DFT results

When HfTaRh6 (P4/mmm) is calculated with HSE06, the ΔH_f is -0.9 eV atom⁻¹.
We ran LDA on Zn4S2SeTe (#99) (remark: doubtful: it includes the strain energy of another functional's geometry) and found that its ΔH_f is -0.4 eV atom⁻¹.
We ran PBEsol on Sc3Sb (#223) and found that its ΔH_f is -0.5 eV atom⁻¹.
We ran r²SCAN on Cs2Bi2O5 (#1) and found that its ΔH_f is -1.3 eV atom⁻¹.
When Nb4CN3 (#25) is calculated with mBEEF, the ΔH_f is -1.0 eV atom⁻¹.
When Co4NbV3 (I4/mmm) is calculated with HSE06, the ΔH_f is 0.3 eV atom⁻¹.
When CoNiW2Sb4 (#164) is calculated with r²SCAN, the ΔH_f is 0.3 eV atom⁻¹.
We ran PBEsol on Al3NPSb (P3m1) and found that its ΔH_f is -0.3 eV atom⁻¹.
We ran LDA on Mg2HfIn (#123) and found that its ΔH_f is -0.1 eV atom⁻¹.
When Zr4InC2S (#187) is calculated with r²SCAN, the ΔH_f is -1.2 eV atom⁻¹.
When In2Al2P3As (Pmm2) is calculated with PET-OMat-S+D3(BJ) (machine-learned potential), the ΔH_f is -0.3 eV atom⁻¹.
When AuSiAs (#160) is calculated with WC (remark: doubtful: it includes the strain energy of another functional's geometry), the ΔH_f is 0.0 eV atom⁻¹.
When antiperovskite Co3ZnC is calculated with HSE06 (remark: doubtful), the ΔH_f is 0.0 eV atom⁻¹.
When CdGaAsO (#160) is calculated with r²SCAN, the ΔH_f is -0.9 eV atom⁻¹.
We ran SCAN on LaYGaGe (#38) and found that its ΔH_f is -0.9 eV atom⁻¹.
We ran PBEsol on CaCdCu4 (F-43m) and found that its ΔH_f is -0.1 eV atom⁻¹.
When CuAl3P2S2 (#115) is calculated with PBEsol, the ΔH_f is -0.7 eV atom⁻¹.
We ran HSE06 on PbSi4C2Ge3 (#44) and found that its ΔH_f is 0.3 eV atom⁻¹.
When YTaO4 (#36) is calculated with PBEsol, the ΔH_f is -3.3 eV atom⁻¹. Experiment gives YTaO4 (M' monoclinic, P2/c) a formation enthalpy of -2067 kJ/mol (powder, 298 K, oxide melt solution calorimetry with literature oxide enthalpies).
We ran PET-OMat-S (machine-learned potential) on ordered Sc2In0.5Al0.5 (#187) and found that its ΔH_f is -0.4 eV atom⁻¹.
When MgNbIrNi (F-43m) is calculated with LDA, the ΔH_f is -0.3 eV atom⁻¹.
When Mo2Nb3N5 (#187) is calculated with HSE06 (remark: doubtful: it includes the strain energy of another functional's geometry), the ΔH_f is -0.9 eV atom⁻¹.
We ran MS-B86bl on KSe4S4 (#82) and found that its ΔH_f is 0.0 eV atom⁻¹.
We ran RPA@r2SCAN on NbOsSb (#216) and found that its ΔH_f is -0.3 eV atom⁻¹.
We ran RPA@r2SCAN on TiNbAs (#129) and found that its ΔH_f is -0.7 eV atom⁻¹.
We ran PBEsol on PbHg3ZnTe5 (#160) and found that its ΔH_f is -0.2 eV atom⁻¹.
When Sr2Pt2GaGe (#99) is calculated with SevenNet-l3i5 (machine-learned potential) (remark: doubtful: it relaxed to a cell whose proportions differ from the given one's by over 8%), the ΔH_f is -0.8 eV atom⁻¹.
When Y2Se3 (#12) is calculated with PBEsol, the ΔH_f is -1.9 eV atom⁻¹.
When CdSiN2 (#166) is calculated with PET-OMat-S (machine-learned potential), the ΔH_f is 0.4 eV atom⁻¹.
We ran mBEEF on ScZrGa (P4/nmm) and found that its ΔH_f is -0.4 eV atom⁻¹.
We ran TM on Ru2O5 (#12) and found that its ΔH_f is -0.8 eV atom⁻¹.
When Pb4SeS2Te (#12) is calculated with r2SCAN+rVV10+SOC, the ΔH_f is -0.5 eV atom⁻¹.